orthorhombic Ta2O5 (tantalum pentoxide) (Cmmm) | DFT-r2SCAN | directionally averaged hole effective mass (harmonic mean) 2.128 m0
tetragonal intermetallic SrSnPb2 (P4/mmm), P = 1.5 GPa | DFT-r2SCAN (remark: doubtful) | DOS near EF (about ±0.2 eV) 0.354 states/eV per atom | average vF 5.099 10⁵ m/s
rhombohedral Cl1 O3 Rb1 (R3m) | DFT-PBE (remark: doubtful) | c-axis length 9.215 Å; vs experimental value: a = 6.09, c = 8.13 Å (G0_7 type)
tetragonal thallium copper sulfide (TlCu4S3) (P4/mmm) | DFT-r2SCAN | density 6.592 g/cm3 | average nearest-neighbor distance 2.443 Å | lattice constant a 3.854 Å | c-axis length 9.409 Å | average distance from the Tl site to its 20 nearest neighbors 3.614 Å; vs experimental value: a = 3.894 Å (300 K, powder X-ray diffraction)
orthorhombic MnTiO3 (manganese titanate) (Imma) | DFT-PBE (remark: not the ground state) | net spin moment 1.00 μB per atom
pyrite-type palladium diantimonide | DFT-PBE | lowest optical-branch frequency at the BZ center (negative for an imaginary mode) 58.95 cm-1
monoclinic Mo4 S3 Se4 Te1 (Cm), uniaxially strained by +3% along [100] | DFT (LDA) | average electron effective mass 0.59 m0
rhombohedral As1 Br1 Cd2 (R3m), keeping the Cd2AsI lattice | DFT (LDA) (remark: without LO-TO splitting) | highest-frequency Γ mode without LO–TO splitting 213 cm-1